DFT results

Within EAM (force field), PtAu$_7$ (Fm-3m) is found to have a volume of 16.7 Å³ per atom.
Within DFT-PBE, Sr$_2$ZrTiO$_6$ (Pmm2) is found to have a volume of 13.6 Å³ per atom.
Cd5Hg2SeTe6 (Imm2) (+3% biaxial strain in the (001) plane) was studied in PET-OMAD-S+D3(BJ) (machine-learned potential), where its volume equals 32.5 Å³ per atom.
Within PET-OMat-S (machine-learned potential), CaCdSb (P-62m) is found to have a volume of 28.5 Å³ per atom.
NiC$_3$Sb$_4$ (I-42m) (at 4 GPa) was studied in DFT-PBE, where its volume equals 17.9 Å³ per atom.
KBiTi$_2$O$_6$ (I-42m) was studied in SevenNet-0 (machine-learned potential), where its volume equals 12.1 Å³ per atom.
Within DFT-PBE, MnZnOTe (P3m1) (+1% biaxial strain in the (0001) plane) is found to have a volume of 20.9 Å³ per atom.
cubic LaAlO3 (Pm-3m) (-2% biaxial strain in the (111) plane) was studied in RPBE+D3, where its volume equals 10.7 Å³ per atom. Experimentally, unstrained LaAlO3 (Pm-3m) has a volume of 11.08 Å³/atom (diffraction).
cubic Na$_3$SbSe$_4$ was studied in PBE+D3(BJ), where its volume equals 24.8 Å³ per atom. When it is measured, the volume is 26.38 Å³/atom (diffraction).
IrCo (R-3m) was studied in revPBE, where its volume equals 13.1 Å³ per atom.
ZrNbF$_6$ (Fm-3m) (+1.5% biaxial strain in the (001) plane) was studied in PET-OMat-S (machine-learned potential), where its volume equals 19.8 Å³ per atom.
Within rev-vdW-DF2, PbSnI$_4$ (R-3m) is found to have a volume of 41.7 Å³ per atom.
cubic GeS (Fm-3m) was studied in rSCAN, where its volume equals 19.5 Å³ per atom. As measured, GeS (Pnma) has a volume of 20.48 Å³/atom (diffraction).
Within DFT-PBE, Zn$_2$HfZrO$_6$ (P4/mmm) is found to have a volume of 13.8 Å³ per atom.
Within PET-OMAD-S (machine-learned potential), CuPt-ordered In$_{0.5}$Al$_{0.5}$P (R3m) (-4.5% biaxial strain in the (0001) plane) is found to have a volume of 21.4 Å³ per atom.
Within DFT-PBEsol, TiNbSi$_4$ (F222) (+1% biaxial strain in the (100) plane) is found to have a volume of 14.3 Å³ per atom.
Within LAK, Pt2NCl (P-4m2) is found to have a volume of 16.5 Å³ per atom.
In2B2AsSb3 (Imm2) (at 0.5 GPa) was studied in PET-MAD-S 1.6 (machine-learned potential), where its volume equals 23.5 Å³ per atom.
Ga5As3Sb2 (Cm) (-3.6% biaxial strain in the (001) plane) was studied in MACE-MPA-0 (machine-learned potential), where its volume equals 25.0 Å³ per atom.
LaIrGe3 (I4mm) (at 2 GPa) was studied in MACE-MPA-0 (machine-learned potential), where its volume equals 20.0 Å³ per atom.
Within rigid-ion Morse (force field), MgZn2O3 (Cc) (-3% uniaxial strain along [001]) is found to have a volume of 11.6 Å³ per atom.
Within PET-OMAD-S (machine-learned potential), Cs2SnI6 (Fm-3m) (-2% uniaxial strain along [001]) is found to have a volume of 42.4 Å³ per atom. As measured, unstrained Cs2SnI6 (Fm-3m) has a volume of 43.67 Å³/atom (293 K, diffraction).
VGeSn (Fdd2) was studied in SevenNet-l3i5 (machine-learned potential), where its volume equals 17.8 Å³ per atom.
Within DFT-PBE, Ir$_3$Al (P-3m1) is found to have a volume of 14.3 Å³ per atom.
Within Vashishta (force field), SiO2 (P6522) is found to have a volume of 17.8 Å³ per atom. Experiment gives SiO2 (P3221) a volume of 12.56 Å³/atom (diffraction).
Within PET-MAD-S 1.6 (machine-learned potential), TaVO$_5$ (I4mm) is found to have a volume of 16.9 Å³ per atom. Experiment gives TaVO5 (Pnma) a volume of 16.19 Å³/atom (diffraction).
SrCo4O7 (C2/c) was studied in PBE+U, where its volume equals 14.5 Å³ per atom.
Within LAK, cubic perovskite BiAlO$_3$ (Pm-3m) is found to have a volume of 10.8 Å³ per atom.
Zn10SSe8Te (Cm) was studied in PET-MAD-S 1.6 (machine-learned potential), where its volume equals 22.9 Å³ per atom.
2H-GaP was studied in DFT-PBE, where its volume equals 20.9 Å³ per atom. Measurements on GaP (F-43m) find a volume of 20.24 Å³/atom (diffraction).
HgTe (F-43m) was studied in DFT-PBEsol, where its volume equals 34.6 Å³ per atom. Experiment gives HgTe (F-43m) a volume of 33.85 Å³/atom (diffraction).
Cu$_2$AgSn (Fm-3m) was studied in DFT-PBEsol, where its volume equals 15.3 Å³ per atom.